Within HSE, AuAgI2 [P63/mmc] (at the lattice parameters of KAuI2) is found to have a theoretical band gap of 2.2 eV.

VZr5C6 [P-3m1] (at the lattice parameters of Ta5VC6) was studied in rVV10, where its density of states within about 0.4 eV of the Fermi level equals 0.256 states/eV per atom.

Within GGA-PBEsol, Ga3RuCaLi [R3m] ((0001)-plane biaxial strain: -0.75%) is found to have a volume of 17 Å³ per atom.

Within DFT-LDA, Li6AsO5I [F-43m] is found to have an electron effective mass of 0.52 electron masses.

antifluorite dimagnesium carbide (ε_biax = +3% in the (001) plane, all other strains zero) was studied in HSE (remark: without LO-TO splitting), where its highest zone-center phonon equals 386 cm⁻¹.

Sn8Au2PdNi [I4/mmm] was studied in HSEsol, where its density of states within about 0.4 eV of the Fermi level equals 0.352 states/eV per atom.

Al4BAs5 [R3m] was studied in optB88-vdW, where its electron effective mass equals 0.08 electron masses.

NiAs-type SnIr (ε_biax = +1.5% in the (11-20) plane, all other strains zero) was studied in GGA-PBEsol, where its lowest optical phonon at the zone centre (negative if imaginary) equals 95.55 cm⁻¹.

Within WC, ErAgS2 [R-3m] (at the lattice parameters of KErS2) is found to have a density of states within about 0.2 eV of the Fermi level of 4.076 states/eV per atom, a mean Fermi velocity of 0.277 10⁵ m/s, a spin polarisation near the Fermi level of -97.46 % and a largest spin moment on one atom of 2.660 μB.

Within HSE, NiPtCo2Fe2 [P4/mmm] is found to have a formation energy of -0.3 eV per atom.

Ba4As2BrI [R-3m] was studied in LAK, where its theoretical band gap equals 1.5 eV.

Within DFT-LDA, Ti2HfN2 [Immm] is found to have a volume of 12 Å³ per atom.

Mg2BaSb2 [Fddd] was studied in r²SCAN, where its volume equals 33 Å³ per atom. Experiment gives Mg2BaSb2 (P-3m1) a volume of 31.92 Å³/atom (diffraction).

corundum-type indium sulfide was studied in r²SCAN, where its theoretical smallest direct gap equals 1.233 eV. When In2S3 (β, I41/amd) is measured, the smallest direct gap is 2.0 eV (300 K, optical).

Within HSE, GaCuPdTi [F-43m] is found to have a lowest optical phonon at the zone centre (negative if imaginary) of 121.5 cm⁻¹.

Within HSE, AuBa4 [Pm-3m] is found to have a theoretical band gap of 0.0 eV.

La3KCs2Te3Se3 [P1] was studied in r2SCAN+D3(BJ)-ATM (remark: doubtful: it includes the strain energy of another functional's geometry), where its formation energy equals -1.9 eV per atom.

Ga3CuP2Te2 [P-4m2] (at the lattice parameters of CuIn3P2Te2) was studied in HISS, where its theoretical band gap equals 0.9 eV.

Bi4CaSrO8 [Cm] ((100)-plane biaxial strain: +2.4%) was studied in r2SCAN+D3(BJ), where its lowest optical phonon at the zone centre (negative if imaginary) equals 33.22 cm⁻¹.

Ga2K2GeO6 [C2/m] (at 9 GPa) was studied in PET-OMat-S (machine-learned potential), where its lowest optical phonon at the zone centre (negative if imaginary) equals 116.2 cm⁻¹.

InAlB2N4 [Pm] was studied in vdW-DF-cx, where its hole mass (harmonic mean over directions) equals 0.680 m_e.

Hf2Se3Te [P3m1] was studied in rVV10, where its formation energy equals -1.1 eV per atom.

Within MACE-MPA-0 (machine-learned potential), Pt3IrSi8 [Pm-3m] is found to have a bulk modulus of 157 GPa.

Within GGA-PBEsol, β-PbO2 [P42/mnm] is found to have a volume of 14 Å³ per atom. In experiments on PbO2 (P42/mnm), the volume is 13.87 Å³/atom (diffraction).